Simulation summary

Ru5RhPt2 (P3m1, #156) by PBEsol → density of states within about 0.2 eV of the Fermi level 1.016 states/eV per atom
W3MoN4 (Fmm2, #42) by PET-OMAD-S (machine-learned potential) → transverse speed of sound in a polycrystal 2.809 km/s, elastic Debye temperature 435.9 K
CsMnBr3 (P63/mmc, #194), +1% biaxial strain in the (0001) plane by HSE06 (remark: not the ground state) → magnetic moment 1.00 μB/atom
MgMnO2 (P21/m), +1.5% shear strain between [100] and [010] by r2SCAN → largest spin moment on one atom 4.462 μB, energy relative to the unstrained cell 0.596 meV/atom, shear stress 1.259 GPa
AuZn2Pb (P4/mmm, #123) by TASK → reflectance at 589 nm 85.06 %, refractive index at 589 nm 1.582, extinction coefficient at 589 nm 5.973, refractive index at 193 nm 0.735, extinction coefficient at 193 nm 1.760
MnIr2Al3 (P4/mmm), -1.2% biaxial strain in the (110) plane by r2SCAN → magnetic moment 0.45 μB/atom
C10H8Br2Cl2N2Pt (P-1), at 1 GPa by r2SCAN+D3(BJ) → volume 12.1 Å³/atom [expt.: C10H8Br2Cl2N2Pt (P-1) at ambient pressure: volume = 13.07 Å³/atom (150 K, diffraction)]
Pd8Ga2Bi (C2/m) by r2SCAN → density of states within about 0.4 eV of the Fermi level 0.402 states/eV per atom
NbV2Sn6 (C222, #21) by PBEsol → density of states within about 0.2 eV of the Fermi level 0.643 states/eV per atom, spin polarisation near the Fermi level 28.85 %, largest spin moment on one atom 0.589 μB
W2Pb2S5Se3 (P3m1, #156), at 1 GPa by r2SCAN+rVV10 → volume 21.7 Å³/atom
Co2Ge (Pnma) by SOGGA → density of states within about 0.4 eV of the Fermi level 1.105 states/eV per atom, spin polarisation near the Fermi level -18.26 %, largest spin moment on one atom 0.566 μB
MgHCl (P63/mmc, #194), +1.5% biaxial strain in the (11-20) plane by GLLB-SC → electron effective mass 0.49 m_e
Pd4Si (P4/nmm, #129) by PBEsol → density of states within about 0.2 eV of the Fermi level 0.393 states/eV per atom
2H-TaSe2 (P63/mmc), -2% uniaxial strain along [11-20] by r2SCAN+D3(BJ) → lattice constant c 13.00 Å, density 8.529 g/cm³, mean distance to the nearest neighbour 2.580 Å, shortest distance from Se to its first shell of neighbours 2.580 Å, longest distance from Se to its first shell of neighbours 2.598 Å, mean transverse strain 0.412 % [expt.: unstrained TaSe2 (2H hexagonal, P63/mmc): c = 12.7 Å (300 K); unstrained TaSe2 (2H, P63/mmc): density = 8.66 g/cm³]
XeF2 (I4/mmm, #139) by rVV10 → formation energy -0.69 eV/atom [expt.: formation enthalpy = -163 kJ/mol (solid, 298 K)]
TiNb3S8 (P-3m1, #164), -2% biaxial strain in the (0001) plane by HSE06+D3(BJ) → calculated band gap 0.00 eV
Ba2HgAs2 (Cmc21, #36) by PET-OMat-S (machine-learned potential) → shear modulus (Hill average) 16.37 GPa, Young's modulus (Hill average) 42.22 GPa, Poisson's ratio (Hill average) 0.289, longitudinal speed of sound in a polycrystal 2.994 km/s, transverse speed of sound in a polycrystal 1.630 km/s, elastic Debye temperature 167.6 K
Ta2W3C2N3 (P3m1, #156) by LAK → density of states within about 0.2 eV of the Fermi level 0.185 states/eV per atom
W2MoSiC4 (P3m1, #156), -3% biaxial strain in the (0001) plane by PBEsol → volume 11.5 Å³/atom
Ca4Ni4Al (C2/m) by r2SCAN → formation energy -0.20 eV/atom
C16H48Ge4Al2P2 (P-1, #2) by BLYP+D3(BJ) (remark: doubtful) → electron effective mass 4.61 m_e
Pt2Pd3Si4 (P3m1), at 10 GPa by r2SCAN → density of states within about 0.2 eV of the Fermi level 0.328 states/eV per atom
Sr2RuS4 (I4/mmm, #139), at 1 GPa by revTPSS → density of states within about 0.2 eV of the Fermi level 0.667 states/eV per atom
Ba2SbTaO6 (R-3, #148), at 6 GPa by r2SCAN (remark: without LO-TO splitting) → highest zone-center phonon 798 cm-1
PbPtO4 (I41md, #109) by PBEsol → formation energy -0.73 eV/atom
Hf4ZrN4 (I4/m, #87) by r2SCAN → lattice constant a 7.202 Å, lattice constant c 4.504 Å, density 12.24 g/cm³, mean distance to the nearest neighbour 2.217 Å, shortest distance from Hf to its first shell of neighbours 2.203 Å, longest distance from Hf to its first shell of neighbours 2.262 Å
rocksalt TaC (Fm-3m, #225) by PBEsol → density of states within about 0.2 eV of the Fermi level 0.310 states/eV per atom, mean Fermi velocity 9.592 10⁵ m/s
YLuAl2O6 (P4/mmm, #123) by r2SCAN → calculated smallest direct gap 3.774 eV
Cd3HgS4 (Amm2, #38), +0.75% biaxial strain in the (010) plane by Stillinger-Weber (force field) → energy relative to the unstrained cell 1.370 meV/atom, mean in-plane stress, positive in tension 1.055 GPa
NbPt (Pm-3m, #221) by PET-OMAD-S (machine-learned potential) (remark: without LO-TO splitting) → highest zone-center phonon 60 cm-1
TaPt3Se8 (C2/m, #12), +0.8% uniaxial strain along [001] by rVV10 → volume 22.8 Å³/atom
C2ClNO (P-1) by PBEsol+D3(BJ) (remark: doubtful) → hole mass (harmonic mean over directions) 3.572 m_e